Q: What does rev-vdW-DF2 give for W₃Ge₂Si₄ (C2/m, No. 12)?
A: The N(E) within ~0.4 eV of EF is 0.186 states/eV per atom.

Task: estimate the r2SCAN result for a neutral Ru vacancy (site 1 of 3) in WRu3O8 (Pmmm) (24-atom cell).
Answer: N(E) within ~0.4 eV of EF 0.538 states/eV per atom

Task: estimate the HSEsol result for SnSi₄C₅ (R3m, No. 160).
Answer: calculated largest energy gap near the Fermi level 1.841 eV and calculated HOMO-LUMO gap 1.841 eV

Q: What does LDA give for a (100) thin film of vanadium dioxide (approx. thickness 11 Å, Se instead of the outermost O)?
A: The magnetic moment per atom is 0.3 μB per atom.

Task: estimate the HSE06@PBE result for the (010) AgGaSeTe surface (Cc, No. 9) (12.9 Å thick film).
Answer: VBM depth below vacuum 5.8 eV

Task: estimate the PBE result for a neutral Zr-on-Nb antisite (Zr_Nb) in ZrNbN₂ (P-6m2, No. 187) (vs. pure elements, 36 atoms/cell).
Answer: formation energy -1.1 eV

Task: estimate the r²SCAN+rVV10 result for the (010) surface of Hf2ZrTi2N5 (Imm2) (6.6 Å film).
Answer: work function 2.3 eV

Task: estimate the PBEsol result for the (010) Al₃NPSb surface (Cm, No. 8) (7.3 Å thick film).
Answer: calculated direct band gap 0.987 eV

Q: What does PBEsol give for Ga-site Mn (Mn_Ga) (site 3 of 5) in In₃Ga₅N₈ (P3m1, No. 156) (site fraction 1/15) (remark: doubtful: the moment doesn't fit the electron count, so bands are partly filled on this k-mesh)?
A: The cell spin magnetic moment is 3.86 Bohr magnetons and the largest single-site spin moment (m_max) is 3.326 Bohr magnetons.

Q: What does PBE+D3(BJ) give for Nb₃Se₅S (Cm, No. 8)?
A: The heat of formation is -0.9 eV per atom.

Q: What does PBEsol give for Zn substituting for Cu (6-fold site) in LuCu5 (F-43m) (1 in 20)?
A: The N(E) within ~0.4 eV of EF is 0.466 states/eV per atom.

Task: estimate the HSE06 result for the (10-11) germanium disulfide surface (P3₂21, No. 154) (8.0 Å thick film).
Answer: calculated Eg 1.6 eV
In the lab, bulk GeS2 (amorphous, glass) shows an optical gap of 3.2 eV (approximate).

Task: estimate the optB88-vdW result for the (110) surface of Ti2AgIn (P4mm) (4.6 Å film).
Answer: N(E) within ~0.2 eV of EF 1.456 states/eV per atom

Task: estimate the PBE result for O-site P (P_O) in baddeleyite-type TaNO (site fraction 1/8).
Answer: cell spin magnetic moment 0.999 Bohr magnetons and largest single-site spin moment (m_max) 0.252 Bohr magnetons

Task: estimate the PBEsol result for Zn3Ge (I4/mmm) (remark: doubtful: it includes the strain energy of another functional's geometry).
Answer: heat of formation 0.1 eV per atom

Q: What does SevenNet-0 (machine-learned potential) give for BaSrZrTiO₆ (Pmmm, No. 47)?
A: The cell volume per atom is 14 A^3/atom.

Q: What does PBE give for Ti-site vanadium (next to 3 S and 3 Se) in Ti₃SeS₂ (P-6m2, No. 187) (V doping level: 8.33%)?
A: The lattice parameter along the a axis is 3.312 Å, the c is 9.801 Å, the average nearest-neighbor distance at the 6-coordinate dopant site is 2.507 Å and the ΔV_atom/V_atom is -0.853 %.

Q: What does PBEsol give for a neutral Co vacancy (next to 6 Co and 8 Fe) in Fe2Co3Ga (P4/mmm) (24-atom cell)?
A: The N(E) within ~0.4 eV of EF is 0.579 states/eV per atom, the degree of spin polarisation around EF is -28.23 %, the cell spin magnetic moment is 35.98 Bohr magnetons and the largest single-site spin moment (m_max) is 2.749 Bohr magnetons.

Task: estimate the WC result for the (10-10) manganese bismuth surface (P6₃/mmc, No. 194) (3.7 Å thick film).
Answer: work function 4.1 eV

Task: estimate the PBEsol result for rock-salt ZrN (Fm-3m).
Answer: N(E) within ~0.4 eV of EF 0.327 states/eV per atom

Q: What does PBE give for the (11-20) KCaCO₃F surface (P-6m2, No. 187) (10.3 Å thick film)?
A: The VBM depth below vacuum is 5.7 eV.

Q: What does PBE+SOC give for the (001) B1 indium nitride surface (14.1 Å thick film)?
A: The N(E) within ~0.2 eV of EF is 0.081 states/eV per atom.

Task: estimate the PBEsol result for the (11-20) CoZnOS surface (P3m1, No. 156) (6.9 Å thick film).
Answer: largest single-site spin moment (m_max) 2.259 Bohr magnetons

Q: What does PBE give for the (010) FeB-type hafnium monosilicide surface (7.5 Å thick film)?
A: The E_surf is 1.9 J/m2.

Q: What does PBEsol give for Ti₂NCl (P-3m1, No. 164)?
A: The lattice parameter along the a axis is 3.037 Å, the c is 6.256 Å, the theoretical density is 4.824 g/cm^3, the mean nearest-neighbour distance is 2.224 Å and the smallest interatomic separation is 2.074 Å.

Q: What does PBE+D3(BJ) give for a two-dimensional crystal of rhombohedral antimony selenide (2-layer)?
A: The VBM depth below vacuum is 5.2 eV.
In the lab, Sb2Se3 (orthorhombic, Pbnm setting, Pnma) shows an ionisation energy of 5.13 eV ((100) face, XPS valence band edge and secondary electron cut-off).

Task: estimate the PET-OMat-S (machine-learned potential) result for Ga₂Al₄P₃Sb₃ (Pm, No. 6).
Answer: heat of formation -0.3 eV per atom

Q: What does PBEsol give for N-site C (C_N) (site 1 of 3) in TaNb₄N₅ (P-6m2, No. 187) (site fraction 1/20)?
A: The energy of substitution is 1.9 eV.

Q: What does r2SCAN give for the (110) chalcopyrite zinc tin arsenide surface (I-42d, No. 122) (4.1 Å thick film)?
A: The conduction band minimum below the vacuum level is 4.2 eV.

Q: What does HSE06 give for the (100) zirconia surface (P4₂/nmc, No. 137) (12.7 Å thick film)?
A: The VBM depth below vacuum is 6.6 eV.

Task: estimate the PBE result for the (0001) surface of α-Ti (P63/mmc) (4.6 Å film).
Answer: work function 4.3 eV
Experiment gives it a work function of 4.6 eV ((0001) face).

Q: What does WC give for a neutral Si-site vacancy (V_Si) in zirconium silicate (F-43m, No. 216) (vs. pure elements, 24 atoms/cell) (remark: doubtful: it includes the strain energy of another functional's geometry)?
A: The formation energy is 15.2 eV.